Simulation summary

At the HSEsol+SOC level, SnZnAsSb (R3m) shows a calculated band gap of 0.20 eV. According to HSE, NbHfSi2O7 (C2) (using the HfVSi2O7 cell parameters) has a calculated band gap of 0.00 eV. According to r²SCAN, Zn2Ag2Y (I4/mmm) (-1.2% (110) biaxial strain) has a calculated band gap of 0.00 eV. According to DD-RSH-CAM, Mg2CaAs2O8 (P-3) has a calculated band gap of 8.43 eV. At the SCAN+rVV10 level, Ga2At3 (I41/amd) (biaxially strained by +1.5% in the (110) plane, cell otherwise fixed) shows a calculated band gap of 0.00 eV. At the HSE level, Bi3Ga2AlRb3H3 (R3) shows a calculated band gap of 0.58 eV. At the HSE03 level, Ag2GeS3 (Cc) shows a calculated band gap of 1.40 eV. In the lab, Ag2GeS3 (Cmc21) shows a band gap of 2.04 eV (powder, UV-vis diffuse reflectance). According to r²SCAN, Cs3RbSr2Ca2As4 (Fmm2) has a calculated band gap of 1.59 eV.